First-principles data

LAK run on Sr2ZrTiO6 (P4/mbm) finished: calculated band gap = 2.50 eV
PET-OMat-S (machine-learned potential) run on GaAlN2 (R3m) finished: ΔHf = -0.98 eV per atom
DFT (PBE) run on Sn3GeSi2 (P3m1), +1% biaxial strain in the (10-10) plane finished: cell length c = 10.69 angstrom, calculated density = 4.642 g/cc, average distance from each atom to its closest neighbor = 2.581 angstrom, shortest Sn–X distance (X in the first shell) = 2.644 angstrom, distance from tin to the furthest atom in its first coordination sphere = 2.892 angstrom, out-of-plane strain ε⊥ for the (10-10) orientation = -0.555 %
MACE-MPA-0+D3(BJ) (machine-learned potential) run on MgSn3O4 (P4mm) finished: G_VRH = 18.24 GPa, Hill-averaged Young's modulus = 48.59 GPa, C11 = 102.6 GPa, C12 = 85.10 GPa, C13 = 26.38 GPa, C33 = 41.10 GPa
PET-OMat-S (machine-learned potential) run on V3Pb (P63/mmc) finished: ΔHf = 0.21 eV per atom
HSE06 hybrid DFT run on PbBr2 (Cmce) (remark: doubtful: a label or description may not fit the structure that was computed) finished: calculated band gap = 3.40 eV [observed: PbBr2 (Pnma): optical gap 3.97 eV (8 K, polarized reflectance)]
DFT (PBE) run on Cs2LiAlH6 (Fm-3m) finished: ΔHf = -0.21 eV per atom
DFT-LDA run on VS2 (P-3m1) finished: density of states within about 0.2 eV of the Fermi energy = 0.681 states/eV per atom, avg. Fermi velocity vF = 3.444 10⁵ m/s
DFT (PBE) run on LiAgH2 (Pmn21) finished: calculated density = 4.556 g/cc, average distance from each atom to its closest neighbor = 1.864 angstrom, cell length a = 3.154 angstrom, b = 5.363 angstrom, cell length c = 5.035 angstrom, mean first-shell distance ⟨R⟩ for the H site = 1.872 angstrom
DFT-LDA run on Ga5P2As2Sb (I-4m2) finished: effective mass of electrons = 0.06 mₑ
DFT (PBEsol) run on YAgSTe (Pmm2), +1% biaxial strain in the (001) plane (remark: doubtful: the gap is so narrow that the bands may be inverted) finished: effective mass of electrons = 0.42 mₑ
PET-OMat-S (machine-learned potential) run on cubic BaSnO3 (Pm-3m), +1.5% uniaxial strain along [110], other dimensions held (remark: without LO-TO splitting) finished: maximum zone-center phonon frequency (no LO-TO splitting) = 562 cm⁻¹ [observed: BaSnO3 (cubic perovskite, Pm-3m): highest zone-centre phonon 723 cm⁻¹ (single crystal, LO3 mode, flux-grown, far-IR spectroscopy)]
DFT (PBE) run on LiSbSe2 (Pmmn) finished: ΔE relative to the I41/amd configuration = 6.049 meV atom⁻¹
PBEsol0 run on Na4H3F (P4/mmm), +0.75% shear strain between [110] and [001] finished: calculated minimum vertical band gap = 6.533 eV
SevenNet-0 (machine-learned potential) run on GeC2O6 (C222) finished: lowest ω_opt(Γ) (< 0 if imaginary) = -223.7 cm⁻¹
r2SCAN meta-GGA run on ZrS2, sheet finished: ionization potential = 6.80 eV